DFT results

At the DFT (PBEsol) level, LiFe₂SiP (space group I4mm, #107) shows a formation energy per atom of -0.50 eV/atom.

At the hybrid DFT (HSE06) level, Nb₄Rh₄Sn₃Sb (space group P-43m, #215) (+0.5% isotropic strain within the (111) plane) shows an average DOS within approximately ±0.4 eV of the Fermi level of 0.726 states/eV per atom, a ΔE vs. the undeformed cell of 0.844 meV atom⁻¹ and a mean in-plane stress (negative in compression) of 1.370 GPa.

According to DFT (r2SCAN), RuAgO₄ (space group I-4, #82) (remark: doubtful: it relaxed to a cell whose proportions differ from the given one's by over 8%) has a net magnetization of 0.16 Bohr magnetons per atom.

According to r2SCAN+D3(BJ), MgY₂SnO₆ (space group R-3, #148) has a wavenumber of the lowest-lying optical phonon at the Brillouin zone centre (negative if imaginary) of 133.0 cm^-1, an average high-frequency dielectric constant of 3.841, a zero-frequency electronic refractive index (directional average) of 1.960 and a refractive index difference ne − no of -0.036.

At the PET-OMat-S (machine-learned potential) level, Sr₂AlAu (space group Amm2, #38) shows a bulk modulus K of 32 GPa.

At the PET-OMat-S (machine-learned potential) level, Ga₄TeSe₅ (space group P1, #1) shows a transverse wave speed cT in a polycrystalline solid of 1.963 km/s and a Debye temperature ΘD from the average sound velocity of 214.8 K.

According to hybrid DFT (HSE06), CaTeF₆ (space group C2/m, #12) (remark: doubtful) has a harmonic mean of the directional hole effective masses of 1.460 mₑ.

At the MACE-MPA-0+D3(BJ) (machine-learned potential) level, Sr2Li2HfSe5 (space group C2/m) shows an average volume per atom of 23.5 Å^3/atom.

At the MACE-MPA-0 (machine-learned potential) level, Ca₂AuAl₇ (space group P-4m2, #115) shows an average volume per atom of 20.5 Å^3/atom.

According to DFT (PBEsol), delafossite CuInO2 (space group R-3m) has an average volume per atom of 13.6 Å^3/atom. As measured, it has a volume of 13.60 Å³/atom (diffraction).

At the DFT-LDA level, WO3 (space group Pm-3m) shows an average volume per atom of 13.6 Å^3/atom. Measurements on WO3 (P21/c) find a volume of 13.24 Å³/atom (diffraction).

According to MACE-MPA-0 (machine-learned potential), Cs₂CdZrO₄ (space group I-4, #82) has a G_VRH of 8.34 GPa, a Young's modulus (Voigt–Reuss–Hill average) of 22.94 GPa, a C11 of 60.10 GPa, a C12 of 20.55 GPa, a C13 of 27.02 GPa and a C33 of 28.58 GPa.

According to DFT-LDA, Mn₃ReGa₄Si₄ (space group I4mm, #107) (remark: doubtful: it includes the strain energy of another functional's geometry) has a ΔH_mix relative to ReGaSi (P4/nmm) and MnGaSi (P4/nmm) of 21.36 meV atom⁻¹.

At the DFT (r2SCAN) level, TaW₂B₆ (space group R-3m, #166) (-1.5% uniaxial deformation along [11-20]) shows a wavenumber of the lowest-lying optical phonon at the Brillouin zone centre (negative if imaginary) of 95.70 cm^-1.

According to hybrid DFT (HSE06), CsRb3Se2 (space group P-4m2) (on the lattice of CsRb3S2) has an average nearest-neighbor distance of 3.404 Å and an average distance from the Se site to its 8 nearest neighbors of 3.416 Å.

According to hybrid DFT (HSE06), SrHgF4 (space group P4/mmm) (1 + 1 superlattice) has a density ρ of 6.541 g cm⁻³, an average nearest-neighbor distance of 2.451 Å, a cell length a of 4.031 Å, a lattice constant c of 5.689 Å, an average distance from Sr to its 8 nearest neighbors of 2.491 Å and an average distance from Hg to its 8 nearest neighbors of 2.443 Å.

At the AM05 level, MgHfPd2 (space group Fm-3m) (+3% biaxial strain in the (111) plane) shows a wavenumber of the lowest-lying optical phonon at the Brillouin zone centre (negative if imaginary) of 81.07 cm^-1.

According to GAM, InGaYP₃ (space group P6₃mc, #186) has a formation energy per atom of -0.28 eV/atom.

According to MACE-MPA-0 (machine-learned potential), ScTaO₄ (space group C2/m, #12) has an average volume per atom of 14.0 Å^3/atom.

At the SevenNet-l3i5 (machine-learned potential) level, Ba₃La₄O₉ (space group R32, #155) shows an average volume per atom of 20.1 Å^3/atom.

At the TASK level, Zn₄SeTe₃ (space group Amm2, #38) shows an effective mass of electrons of 0.18 mₑ.

According to hybrid DFT (HSE06), BaZrO₃ (space group R-3, #148) has a calculated minimum direct band gap of 6.051 eV. When BaZrO3 (cubic perovskite, Pm-3m) is measured, the smallest direct gap is 4.89 eV (UV-visible transmittance).

According to PET-MAD-S 1.6 (machine-learned potential), LuTlS₂ (space group R-3m, #166) has an average volume per atom of 25.0 Å^3/atom.

At the HISS level, HfTaW4C4 (space group P2/m) shows an average volume per atom of 11.9 Å^3/atom.

At the vdW-DF level, LuScTiCo₃ (space group C2/m, #12) shows a net magnetization of 0.17 Bohr magnetons per atom.

At the RS-DDH+SOC level, Ti3N2O3 (space group Cmcm) shows a calculated Eg of 2.62 eV.

At the DFT (PBEsol) level, Mg₂CuAlSe₄ (space group I-42m, #121) (-3% isotropic strain within the (100) plane) shows a wavenumber of the lowest-lying optical phonon at the Brillouin zone centre (negative if imaginary) of 55.56 cm^-1.

At the PBEsol+DMFT level, Ca₂Rh₃In (space group R-3m, #166) shows a max. long-lived d moment (PM state) of 0.085 μB, a largest unscreened (instantaneous) d-shell local moment of 1.120 μB and a QP mass enhancement of 1.174.

At the PET-MAD-S 1.6 (machine-learned potential) level, half-Heusler NbIrGe shows a longitudinal wave velocity of the polycrystalline aggregate of 4.991 km/s, a transverse wave speed cT in a polycrystalline solid of 2.682 km/s and a Debye temperature ΘD from the average sound velocity of 339.4 K.

At the PET-MAD-S 1.6 (machine-learned potential) level, Ga₂AlPBi₂ (space group I-4m2, #119) shows a wavenumber of the lowest-lying optical phonon at the Brillouin zone centre (negative if imaginary) of 44.50 cm^-1.

At the vdW-DF3-opt1 level, LaCuZnGa2 (space group I-4m2) shows an average DOS within approximately ±0.2 eV of the Fermi level of 0.388 states/eV per atom.

At the DFT (r2SCAN) level, Zn₂SiO₄-III (strained +3% in shear between [001] and [010]) shows a calculated minimum direct band gap of 3.368 eV. As measured, unstrained Zn2SiO4 (willemite, R-3) has a band gap of 5.4 eV.